Calculated properties

[PET-OMat-S (machine-learned potential)] α-NiS, -0.75% uniaxial strain parallel to [1-100]: mean atomic volume = 13.3 Å^3/atom; vs observed: unstrained NiS (P63/mmc): volume = 13.60 Å³/atom (diffraction)
[LDA] B2AlP3 (space group P3m1): mean atomic volume = 13.9 Å^3/atom
[SevenNet-0 (machine-learned potential)] Zr2AlC MAX phase, +0.5% uniaxial strain parallel to [0001]: mean atomic volume = 17.6 Å^3/atom
[PET-OMAD-S (machine-learned potential)] Hf3ZrO8 (space group I-42m), -1.2% biaxial strain in the (100) plane: mean atomic volume = 10.7 Å^3/atom